Simulation summary

Task: estimate the PET-OMAD-S (machine-learned potential) result for Hf5CN4 (space group R-3m) (biaxially strained by -1.2% in the (0001) plane).
Answer: atomic volume 11.4 Å3/atom

Task: estimate the PBE+D3(BJ) result for InSbCl3I3 (space group P3).
Answer: atomic volume 34.4 Å3/atom

Q: What does PBEsol give for Cd4SeTe3 (space group P3m1) (-1% biaxial strain in the (0001) plane)?
A: The atomic volume is 32.3 Å3/atom.

Task: estimate the PBEsol result for rock-salt LiBr (under 20 GPa pressure).
Answer: atomic volume 14.2 Å3/atom
Experimentally, LiBr (Fm-3m) at ambient pressure has a volume of 20.81 Å³/atom (diffraction).

Task: estimate the PBEsol result for SnPbZrNbO6 (space group Imm2) (+1.5% strain applied along the [100] axis).
Answer: atomic volume 13.9 Å3/atom

Q: What does SCAN give for InBNP (space group P3m1)?
A: The atomic volume is 13.8 Å3/atom.

Task: estimate the PET-MAD-S 1.6 (machine-learned potential) result for cubic CsPbBr3.
Answer: atomic volume 41.9 Å3/atom
As measured, it has a volume of 40.45 Å³/atom (diffraction).

Task: estimate the MACE-MPA-0 (machine-learned potential) result for PtNi3SiGe3 (space group Pm).
Answer: atomic volume 14.1 Å3/atom

Task: estimate the PBE result for tetragonal rutile SnO2.
Answer: atomic volume 12.6 Å3/atom
Experimentally, it has a volume of 11.92 Å³/atom (diffraction).

Q: What does PBE give for CaF2-type NiSi2 (+1.2% strain applied along the [001] axis)?
A: The atomic volume is 13.5 Å3/atom.
Experimentally, unstrained NiSi2 (Fm-3m) has a volume of 13.17 Å³/atom (diffraction).

Q: What does LDA give for SnC (space group Fm-3m)?
A: The atomic volume is 13.2 Å3/atom.

Task: estimate the PBE result for ordered Si0.25Ge0.75O2 (space group Immm).
Answer: atomic volume 9.2 Å3/atom

Q: What does PET-MAD-S 1.6+D3(BJ) (machine-learned potential) give for SbSI (space group P21/m) (-0.5% strain applied along the [100] axis)?
A: The atomic volume is 32.5 Å3/atom.
Experiment gives unstrained SbSI (Pnma) a volume of 29.49 Å³/atom (diffraction).

Q: What does PBEsol give for the palladium nickel silicide PdNi3Si4 (space group Pm) (+2.4% strain applied along the [001] axis)?
A: The atomic volume is 12.6 Å3/atom.

Q: What does PET-OMat-S (machine-learned potential) give for zinc-blende InN?
A: The atomic volume is 16.1 Å3/atom.
As measured, InN (P63mc) has a volume of 15.39 Å³/atom (diffraction).

Q: What does PBEsol give for Mn3TeO6 (space group R3)?
A: The atomic volume is 11.4 Å3/atom.
As measured, Mn3TeO6 (R-3) has a volume of 12.11 Å³/atom (293 K, diffraction).